First-principles data

Crystal & Symmetry & Case & Method & Remark & Result & expt. \\
\hline
Ga$_{7}$N$_{6}$As & R3m & - & PET-OMAD-S (machine-learned potential) & - & lowest optical phonon at the zone centre (negative if imaginary) 41.32 cm⁻¹ & - \\
CuPt-ordered InGaSb$_{2}$ & - & -2% axial strain in the [11-20] direction & PBEsol & - & calculated band gap 0.00 eV & unstrained Ga0.5In0.5Sb (alloy, F-43m): band gap 0.43 eV \\
nickel & Im-3m & - & r2SCAN & doubtful: the cell is unstable against strain in DFT & elastic constant C11 158.2 GPa; elastic constant C12 240.2 GPa; elastic constant C44 171.6 GPa & - \\
wurtzite SiGe & P63mc & - & LDA & - & transverse speed of sound in a polycrystal 3.822 km/s; elastic Debye temperature 457.1 K & - \\
CuTaCo$_{2}$ & P4/mmm & constrained to the TiTaCo$_{2}$ lattice & r²SCAN+rVV10 & - & magnetic moment 0.68 μB/atom & - \\
potassium hexabromoselenate & Fm-3m & +1% (001) biaxial strain & PBEsol & - & calculated band gap 1.48 eV & - \\
Ge$_{2}$NF & Pmn2$_{1}$ & - & GLLB-SC & - & electron effective mass 0.27 m_e & - \\
Ge3Si & P-6m2 & - & HSE06 & - & calculated band gap 0.56 eV & - \\
ScAuGa & P6$_{3}$mc & -0.8% (0001) biaxial strain & PBE & - & strain normal to the (0001) plane 0.960 % & - \\
aluminium phosphide & P6$_{3}$/mmc & P = 2 GPa, initial space group P63/mmc & LDA & doubtful & density of states within about 0.2 eV of the Fermi level 0.156 states/eV per atom & - \\
Fe$_{2}$Ru$_{3}$Ni$_{3}$ & Pmmm & +1.2% axial strain in the [010] direction & PET-OMat-S (machine-learned potential) & - & energy relative to the unstrained cell 0.858 meV/atom; uniaxial stress, positive in tension 1.933 GPa & - \\
VNbO$_{4}$ & Cmmm & - & SCAN & doubtful: it includes the strain energy of another functional's geometry & formation energy -2.84 eV/atom & - \\
Ba$_{4}$Zr$_{3}$SnO$_{12}$ & P4/mmm & +1% (001) biaxial strain & rigid-ion Morse (force field) & - & volume 14.8 Å³/atom & - \\
Ge$_{2}$Y$_{2}$Te$_{5}$ & P-3m1 & - & r2SCAN & doubtful: it includes the strain energy of another functional's geometry & formation energy -0.88 eV/atom & - \\
NiAg$_{3}$ & Pm-3m & constrained to the PtAg$_{3}$ lattice & PBE & - & magnetic moment 0.00 μB/atom & - \\
spinel cadmium gallate & Fd-3m & +1% (001) biaxial strain & PBEsol & without LO-TO splitting & highest zone-center phonon 688 cm-1 & - \\
TiFe$_{3}$O$_{6}$ & R3 & +2% equibiaxial strain in (0001), other strain components zero & PBE & - & mean distance to the nearest neighbour 1.956 Å; longest distance from Fe to its first shell of neighbours 2.223 Å & - \\
GeSi2O6 & C2 & -1.6% uniaxial strain along [001] & PBEsol & - & electron effective mass 0.52 m_e & - \\
CdZnGeO4 & Imma & on the lattice of CdZnSiO4 & PBEsol & doubtful & hole mass (harmonic mean over directions) 1.480 m_e & - \\
Ag2NiSn & Fm-3m & - & MACE-MPA-0 (machine-learned potential) & - & formation energy 0.16 eV/atom & - \\
Si$_{8}$CGe$_{7}$ & Amm2 & +2% axial strain in the [100] direction & LDA & - & density of states within about 0.4 eV of the Fermi level 0.074 states/eV per atom & - \\
calcium fluoride & P4$_{2}$/mnm & +3.6% (001) biaxial strain & PBE & - & lattice constant a 5.424 Å; lattice constant c 3.502 Å; density 2.516 g/cm³; mean distance to the nearest neighbour 2.299 Å; shortest distance from Ca to its first shell of neighbours 2.299 Å; longest distance from Ca to its first shell of neighbours 2.346 Å & unstrained CaF2 (fluorite, Fm-3m): density 3190 kg/m³ (298 K) \\
W$_{2}$S$_{3}$Te & P3m1 & -0.5% axial strain in the [1-100] direction & rev-vdW-DF2 & - & mean transverse strain 0.089 % & - \\
Pb$_{3}$Si & R3m & - & revTPSS & - & calculated band gap 0.00 eV & - \\
Cd2SnSiN4 & Pc & +4.5% shear strain between [010] and [001] & r²SCAN+rVV10 & - & hole mass (harmonic mean over directions) 0.497 m_e & - \\
In$_{4}$Ga$_{3}$P$_{5}$As$_{2}$ & R3m & - & PET-OMAD-S (machine-learned potential) & without LO-TO splitting & highest zone-center phonon 351 cm-1 & - \\
In$_{3}$Al$_{5}$N$_{8}$ & Cm & - & PET-OMat-S (machine-learned potential) & - & formation energy -0.82 eV/atom & - \\
tantalum phosphide & P-6m2 & - & PBE+rVV10L & - & density of states at the Fermi level 0.145 states/eV per atom & - \\
TaMnRuAl & F-43m & -1.5% (001) biaxial strain & LDA & - & magnetic moment 0.19 μB/atom & - \\
GdYBr$_{6}$ & - & 2D slab & PBE & - & magnetic moment 0.88 μB/atom & - \\
KCaCO3F & P-6m2 & - & r2SCAN & - & volume 14.2 Å³/atom & volume 14.32 Å³/atom (293 K, diffraction) \\
SnAu$_{3}$ & I4/mmm & - & r2SCAN & - & density of states within about 0.2 eV of the Fermi level 0.232 states/eV per atom; mean Fermi velocity 9.741 10⁵ m/s & - \\